Calculated properties

Formula & Space group & Case & observed & Theory & Mean atomic volume [Å³ per atom] \\
\hline
SnGa2Ir2 & P-4c2, tetragonal & - & - & r2SCAN & 17.1 \\
SnHf10O21 & P-1, triclinic & - & - & PBEsol & 11.8 \\
GaPt2GeSe8 & C2/m, monoclinic & - & - & r²SCAN+D4 & 21.1 \\
Fe7N2 & C2221, orthorhombic & - & - & r2SCAN & 10.6 \\
Sn2In5Au4Y & P-42m, tetragonal & - & - & PBEsol & 24.0 \\
Hf8O15F2 & C2/c, monoclinic & - & - & r2SCAN & 11.5 \\
AlScEr & I4/mmm, tetragonal & - & - & r2SCAN & 24.8 \\
wurtzite-derived MoZn3N4 & - & - & volume = 12.33 Å³/atom (295 K, diffraction) & r2SCAN & 12.1 \\
Bi2Ge3O9 & P63/m, hexagonal & - & volume = 14.86 Å³/atom (diffraction) & r2SCAN & 15.0 \\
CuYO3 & Pnma, orthorhombic & - & - & r²SCAN+U & 11.3 \\
beta-silicon nitride & - & - & volume = 10.39 Å³/atom (200 K, diffraction) & r2SCAN & 10.4 \\
V7B8O24 & R-3, rhombohedral & - & - & r²SCAN+U & 9.2 \\
HfBa4O6 & R-3c, rhombohedral & - & - & r2SCAN & 18.3 \\
LaRbSi2Te2O12 & C2, monoclinic & - & - & r²SCAN+rVV10 & 14.5 \\
Nd2O3 (neodymium oxide) & Pnma, orthorhombic & no spin & Nd2O3 (P321): volume = 15.35 Å³/atom (diffraction) & r2SCAN & 14.7 \\
In3Te2 & P-3m1, trigonal & no spin & - & r²SCAN+rVV10 & 31.8 \\
Sc3B3NH & R-3m, rhombohedral & - & - & r2SCAN & 10.1 \\
SnSr7N6 & Pbcn, orthorhombic & - & - & r2SCAN & 19.7 \\
BeCuCo2Si4 & R-3m, rhombohedral & - & - & r2SCAN & 12.0 \\
GaIn5Pt3Na & P-3m1, trigonal & - & - & r²SCAN+rVV10 & 22.7 \\
IrLaSi3 & I4mm, tetragonal & - & volume = 17.99 Å³/atom (diffraction) & r2SCAN & 18.1 \\
W2VTiC4 & R-3m, rhombohedral & - & - & r2SCAN & 10.0 \\
ZrSc2MgTe6 & P-31m, trigonal & - & - & r²SCAN+rVV10 & 29.6 \\
Ba3Ge4Te & R3c & - & - & r²SCAN+rVV10 & 34.6 \\
TcTa6GaLa8O32 & P1, triclinic & - & - & r²SCANh & 13.5 \\
RhAlLa2O6 & R-3, rhombohedral & - & - & r2SCAN & 11.7 \\
V3W & Fm-3m & - & - & r2SCAN & 14.0 \\
VPaO5 & Pnma, orthorhombic & - & - & r²SCAN+rVV10 & 19.8 \\
Mo2Ta2KSi8N16 & Cmcm, orthorhombic & - & - & r2SCAN & 12.3 \\
NiCu2Te2 & P21/m, monoclinic & - & - & r2SCAN & 18.9 \\
BiGaNi2 & P4/nmm, tetragonal & - & - & r2SCAN & 17.2 \\
Hf13Be12Te12 & Pmmn, orthorhombic & - & - & r²SCAN+rVV10 & 20.5 \\